DFT results

monoclinic Al7La3Pt4(20-3) surface (space group C2/m, No. 12); r2SCAN+rVV10; surface formation energy: 1.4 J/m2
Mg2Ni3Si Laves phase(11-23) surface, without spin polarization; r2SCAN+rVV10; surface formation energy: 2.1 J/m2
orthorhombic AuBaLaS3 (space group Cmcm, No. 63); r2SCAN+rVV10; minimum eigenvalue of the hole effective-mass tensor: 0.52 m_0; mh* along the heaviest direction: 1.72 m_0; splitting between the spin-up and spin-down valence band maxima: 0.00 eV; VB1–VB2 splitting at the VBM: 0.14 eV
Mg3WO6 (space group P21/c), (10-1) surface; r²SCAN; surface formation energy: 1.1 J/m2
triclinic Cl3Gd2N (space group P-1, No. 2); r²SCAN; bulk modulus B0: 36 GPa
tetragonal silver indium diselenide(101) surface; r2SCAN+rVV10; surface formation energy: 0.5 J/m2
tetragonal CuFe (space group P4/mmm, No. 123); r²SCAN; highest magnetic moment on any atom: 2.94 Bohr magnetons; volume magnetization μ0M: 1.43 T; modulus of the electron spin polarization P(EF): 53 %; energetic preference for ferromagnetism over the lowest-lying alternative ordering: 74 meV per magnetic atom; vs observed: Fe0.5Cu0.5 (alloy, Fm-3m): ordered moment 2.35 μB (for Fe, low-temperature saturation magnetization); CuFe (alloy, Fm-3m): saturation moment per atom 1.162 μB (0 K, saturation magnetization)
La3NiZn3 (space group Cmcm); r²SCAN; average volume per atom: 24 A^3/atom
orthorhombic Au3Pb2(111) surface (space group Fdd2, No. 43); r2SCAN+rVV10; surface formation energy: 0.8 J/m2
monoclinic CuMg2O8V2(10-1) surface (space group P21/c, No. 14); r2SCAN+U+rVV10; surface formation energy: 1.1 J/m2
TiV3C2As2 (space group P3m1); r²SCAN; calculated VBM–CBM gap: 0.0 eV
trigonal Al2C2Cr3Ti(10-10) surface (space group P3m1, No. 156); r²SCAN; surface formation energy: 1.9 J/m2
KAlTi3O8 (space group Cm); r²SCAN; average volume per atom: 11 A^3/atom
antiperovskite manganese nickel nitride (space group Pm-3m, No. 221), neutral nitrogen monovacancy; r²SCAN; total magnetic moment change ΔM upon vacancy formation: 0.00 Bohr magnetons
cubic AlPaTc2 (space group Fm-3m, No. 225); r²SCAN; ΔEf: -0.4 eV per atom
monoclinic AlGeMn6 (space group C2/m, No. 12); r²SCAN; average volume per atom: 14 A^3/atom
hexagonal GaMnNi; r2SCAN, from the Fermi surface; average plasma frequency: 5.99 eV
orthorhombic GeO8Ti3(100) surface (space group Cmmm, No. 65); band alignment in G0W0 (on r2SCAN's bands); ionisation energy of the most stable surface (G₀W₀): 8.31 eV; G0W0 electron affinity of the most stable surface: 5.08 eV
NaGaSiO4 (space group P63), (10-10) surface; r²SCAN; surface formation energy: 1.2 J/m2
trigonal Ce2O6Zr(0001) surface (space group P-3m1, No. 164); r²SCAN; surface formation energy: 0.8 J/m2
tetragonal BeCu2GeTe4(102) surface (space group I-42m, No. 121); r2SCAN+rVV10; E_vac − EF: 5.3 eV
trigonal N4O2Zr9 (space group P-3c1, No. 165); r²SCAN; crystallographic density Dx: 6.97 g/cm3; formation energy ΔEcp relative to the most competing phases: 29 meV atom⁻¹; crystal binding energy relative to isolated atoms: 6.90 eV per atom; electronic DOS g(EF): 0.37 per eV per atom
orthorhombic GdLiO2 (space group Pnma, No. 62); r²SCAN; modulus of elasticity in shear: 57 GPa; elastic modulus: 147 GPa
tetragonal ordered Cd0.25Zn0.75Se(110) surface (space group I-42m, No. 121); band alignment in G0W0 (on r2SCAN's bands); E_vac − E_VBM at the G0W0 level: 6.85 eV; G0W0 electron affinity of the most stable surface: 4.44 eV
triclinic Ag8Ge4Hg3O16W (space group P1, No. 1); r²SCAN; ΔEf: -0.9 eV per atom
monoclinic AsGe3LiTe5 (space group Cm, No. 8); r2SCAN+rVV10; ΔEf: -0.2 eV per atom
tetragonal Cd4Sn2Sr (space group P42/mnm, No. 136); r²SCAN; net spin moment: 0.0 Bohr magnetons per atom
tetragonal Ag2AlGaTe4 (space group I-4, No. 82); HSE06; calculated minimum direct energy gap: 1.64 eV; calculated band gap with SOC: 1.42 eV
cubic GeV7(321) surface (space group Pm-3, No. 200); r²SCAN; E_vac − EF: 3.9 eV
α-Sr2VO4 (space group I4/mmm); r2SCAN+U; crystallographic density Dx: 5.16 g/cm3; formation energy ΔEcp relative to the most competing phases: -10 meV atom⁻¹
AlHf2N MAX phase, isolated C solute atom; PBEsol; solution energy of C on the N site: -1.87 eV; enthalpy of solution of C substituting for N at the solubility limit: -0.05 eV; C_N defect relaxation volume ΔV_rel: 1.9 Å3
cubic K2S3Sn2(110) surface (space group I213, No. 199); r2SCAN+rVV10; surface formation energy: 0.3 J/m2